Computed values

Ni2 Si1 Sr1 in Pmmn, no. 59 was studied in r2SCAN, where its imaginary dielectric function ε_2 (interband only) at 3 eV equals 8.6 and its imaginary dielectric function ε_2 (interband only) at 5 eV equals 4.8. Hg1 I3 in C2, no. 5 was studied in HSE06, where its calculated band gap equals 2.4 eV. Within r2SCAN, Ga4 In2 Sn1 in Cmmm, no. 65 is found to have an orbital-resolved DOS at E_F for In 5s (eV⁻¹ per In atom) of 0.10, an orbital-resolved DOS at E_F for In 5p (eV⁻¹ per In atom) of 0.30, an orbital-resolved DOS at E_F for Ga 4s (eV⁻¹ per Ga atom) of 0.10, an orbital-resolved DOS at E_F for Ga 4p (eV⁻¹ per Ga atom) of 0.30, an orbital-resolved DOS at E_F for Sn 5s (eV⁻¹ per Sn atom) of 0.085 and an orbital-resolved DOS at E_F for Sn 5p (eV⁻¹ per Sn atom) of 0.30. Within HSE06, Sc2 Te3 in Fddd, no. 70 is found to have a calculated band gap of 0.6 eV. Within r2SCAN, In1 S6 Ta3 in P63/mcm, no. 193 is found to have a volume of 23 Å^3/atom. Within r2SCAN, Cu4 Ge2 Sc3 in P-62m, no. 189 is found to have a ħω_p (intraband, unscreened) of 3.97 eV, a lowest principal unscreened plasma frequency of 3.46 eV, a lowest plasmon energy of 15.39 eV, a solar energy absorption of an opaque layer of 47 %, a visible light transmittance of a 10 nm film of 24 % and a hyperbolic spectral bandwidth Δ(ħω) of 0.00 eV. Cu1 Hf1 In1 S3 in P21/m, no. 11 was studied in r2SCAN shifted to the HSE06 gap, where its n (λ = 589 nm, E at 3° to a) equals 3.21, its refractive index for 589 nm light polarised parallel to the b-axis equals 3.39 and its n(589 nm) nearly ⊥ ab equals 3.52. Within r2SCAN+rVV10, C16H12I2 in R-3m, no. 166 is found to have a volume of 11 Å^3/atom. When it is measured, the volume is 11.92 Å³/atom (294 K, diffraction).